Calculated properties

1. lanthanum iron iridium silicide LaFeIrSi₂ (I4̄m2): r2SCAN+rVV10 volume 16.9 Å³ per atom
2. intermetallic TiIr₃ (P6₃/mmc): DFT (r2SCAN) volume 14.3 Å³ per atom [measured: TiIr3 (Pm-3m): volume = 14.36 Å³/atom (diffraction)]
3. cesium copper nickel arsenide Cs₂CuNiAs₂ (P1): DFT-PBEsol volume 29.4 Å³ per atom
4. intermetallic Re₃Fe₃AlGa (Fmmm): PET-OMat-S (machine-learned potential) volume 13.5 Å³ per atom
5. Ge (I4/mmm): DFT-PBEsol volume 24.3 Å³ per atom [measured: Ge (Fd-3m): volume = 22.63 Å³/atom (diffraction)]
6. S₃Sc₈Se₆Te₃ (P2/m): r2SCAN+D3(BJ) volume 25.1 Å³ per atom
7. intermetallic ZrTa₈Nb₂ (C2/m): PET-MAD-S 1.6 (machine-learned potential) volume 18.6 Å³ per atom
8. β-cesium lead tribromide: DFT (r2SCAN) volume 40.7 Å³ per atom [measured: CsPbBr3 (Pnma): volume = 39.83 Å³/atom (diffraction)]
9. Ti4C3O (Pm-3m): DFT-PBEsol volume 9.8 Å³ per atom
10. BaCaPt2Ga2 (C2/m): MACE-MPA-0 (machine-learned potential) volume 24.3 Å³ per atom
11. barium vanadium sulfide Ba₂VS₄ (P2₁/m): DFT (r2SCAN) volume 27.7 Å³ per atom
12. Hf2Pt2S3Se5 (Cm): HSE06+D3 volume 22.3 Å³ per atom
13. ilmenite-type zinc metagermanate (R3̄): DFT (r2SCAN) volume 9.9 Å³ per atom
14. Sc4SbTeS2 (P2/m): PET-MAD-S 1.6 (machine-learned potential) volume 21.2 Å³ per atom
15. intermetallic Ag₃In (Pmmn): DFT-PBEsol volume 17.7 Å³ per atom [measured: Ag3In (Pm-3m): volume = 17.79 Å³/atom (diffraction)]
16. cubic potassium niobium oxide: DFT-PBEsol volume 12.7 Å³ per atom [measured: KNbO3 (P4mm): volume = 12.98 Å³/atom (diffraction)]